Computed values

revPBE run on trigonal In2PSb in P3m1, trigonal, P3m1 site ordering, fraction of unlike pairs = 38% finished: computed band gap = 0.00 eV
PBE run on Pb2ZrTiO6 in Pmm2, -1% biaxial strain in the (010) plane finished: volume = 14.1 Å³/atom
HSE06@PBE run on monoclinic CdMg3Te6Zn2 in Pm, monoclinic finished: computed band gap = 1.92 eV
PET-OMat-S (machine-learned potential) run on PbSi2C2Sn in P3m1 (remark: doubtful: it includes the strain energy of another functional's geometry) finished: energy of formation = 0.08 eV/atom
PBE+D3(BJ) run on rhombohedral BiSb3Te6 in R3m, rhombohedral finished: volume = 31.9 Å³/atom
PET-OMat-S (machine-learned potential) run on monoclinic C3HfN3Ti5 in Pm, monoclinic finished: lowest optical phonon at the zone centre (negative if imaginary) = 149.4 cm⁻¹
PBE run on triclinic CuMnO2 in P-1, triclinic, at 3 GPa finished: computed band gap = 0.69 eV
PET-OMat-S (machine-learned potential) run on orthorhombic BiInNi2 in Pmn21, orthorhombic, +1.2% uniaxial deformation along [010] finished: energy relative to the unstrained cell = 0.445 meV/atom, uniaxial stress, positive in tension = 0.633 GPa
PBE0@PBE run on cubic AsCa3Sb in Pm-3m, cubic finished: computed band gap = 1.63 eV
PBE run on orthorhombic CaTiO3 (calcium titanate) in Amm2, orthorhombic finished: mean electronic relative permittivity = 5.644, long-wavelength refractive index (mean over directions) = 2.376; vs measured: CaTiO3 (Pnma): electronic permittivity 5.7 (single crystal, infrared reflectivity fit); CaTiO3 (perovskite, Pnma): refractive index 2.38 (at 589 nm, single value)
MACE-MPA-0 (machine-learned potential) run on Ge4S2SeTe in I-4m2, at 8 GPa finished: volume = 20.4 Å³/atom
MACE-MPA-0 (machine-learned potential) run on tetragonal CdMg2O4Zn in P4mm, tetragonal finished: volume = 11.1 Å³/atom
HSE06@PBE run on SrAlGeH in P3m1 finished: computed band gap = 1.07 eV
revPBE run on vacancy-ordered double perovskite cesium hexachlorotungstate(IV) in Fm-3m, cubic finished: volume = 37.5 Å³/atom; vs measured: volume 29.87 Å³/atom (293 K, diffraction)
PBE run on Ti6GaBSb in P-6, -1% uniaxial strain along [0001] finished: computed band gap = 0.00 eV
r²SCAN+D3(BJ) run on GaSe (gallium selenide), nanosheet finished: mean in-plane Young's modulus of the sheet = 79.06 N/m
LAK run on monoclinic Ge6SiSn in Pm, monoclinic (remark: doubtful: it includes the strain energy of another functional's geometry) finished: energy of formation = 0.06 eV/atom
AM05 run on hexagonal BNi6Si2 in P-62m, hexagonal, shear strain of +1.5% between the [1-100] and [11-20] directions finished: density of states within about 0.2 eV of the Fermi level = 0.446 states/eV per atom
PET-OMat-S (machine-learned potential) run on CuCrO2 in C2/m, -0.5% biaxial strain in the (001) plane (remark: doubtful) finished: energy relative to the unstrained cell = 0.405 meV/atom, mean in-plane stress, positive in tension = -1.133 GPa
LAK run on trigonal NiPd2Si6 in P-3m1, trigonal, at the lattice parameters of Co2NiSi6 finished: density of states within about 0.2 eV of the Fermi level = 0.252 states/eV per atom
PBE run on orthorhombic As2FeMo in Pmn21, orthorhombic finished: density of states within about 0.2 eV of the Fermi level = 0.583 states/eV per atom, spin polarisation near the Fermi level = -56.07 %, largest spin moment on one atom = 1.933 μB
LDA run on GeSeSnTe, nanosheet, +1.6% in-plane uniaxial strain perpendicular to the shortest lattice vector (remark: doubtful) finished: ionization energy = 4.19 eV
PBE run on spinel cobalt(II,III) oxide, under biaxial strain of -3% in the (001) plane finished: density = 6.209 g/cm³, mean distance to the nearest neighbour = 1.902 Å, shortest distance from Co to its first shell of neighbours = 1.900 Å, longest distance from Co to its first shell of neighbours = 1.938 Å, strain normal to the (001) plane = 3.253 %; vs measured: unstrained Co3O4 (cubic, Fd-3m): density 6.07 g/cm³ (298 K)
rev-vdW-DF2 run on PHF2 in P212121, -1% biaxial strain in the (001) plane (remark: doubtful) finished: mean electron mass = 0.97 m_e
revPBE run on CrOCl (chromium(III) oxychloride), nanosheet, strained +1.6% along both in-plane axes finished: electron affinity = 4.76 eV
r²SCAN+rVV10 run on CdBr2 (cadmium bromide), nanosheet finished: ionization energy = 7.56 eV
PBEsol run on monoclinic HfS2 (hafnium disulfide) in P21/c, monoclinic finished: shear modulus (Hill average) = 43.66 GPa, Young's modulus (Hill average) = 109.5 GPa
PBE run on rhombohedral CaS8Ti4 in R-3m, rhombohedral finished: lattice constant a = 6.861 Å, lattice constant c = 20.41 Å, density = 2.922 g/cm³, mean distance to the nearest neighbour = 2.463 Å
PBE run on orthorhombic As2Ga5PSb2 in Imm2, orthorhombic finished: lattice constant a = 4.168 Å, lattice constant b = 20.88 Å, lattice constant c = 5.854 Å, density = 5.039 g/cm³, mean distance to the nearest neighbour = 2.487 Å
PBEsol run on NbHf2C2N in P3m1 finished: density of states within about 0.2 eV of the Fermi level = 0.263 states/eV per atom, Drude plasma energy (mean over directions) = 4.832 eV, Drude plasma energy (in the basal plane) = 5.182 eV, Drude plasma energy (along c) = 4.042 eV, resistivity times mean free path, ρλ (mean over directions) = 13.72 10⁻¹⁶ Ω m², resistivity times mean free path, ρλ (in the basal plane) = 12.09 10⁻¹⁶ Ω m²
AM05 run on TiMo in Cmmm, +1% biaxial strain in the (001) plane finished: density of states within about 0.2 eV of the Fermi level = 1.136 states/eV per atom, mean Fermi velocity = 4.616 10⁵ m/s, energy relative to the unstrained cell = 1.694 meV/atom, mean in-plane stress, positive in tension = 2.504 GPa
SevenNet-0 (machine-learned potential) run on monoclinic HfO5W in Pm, monoclinic, under biaxial strain of +1.5% in the (100) plane finished: energy relative to the unstrained cell = 3.812 meV/atom, mean in-plane stress, positive in tension = 2.678 GPa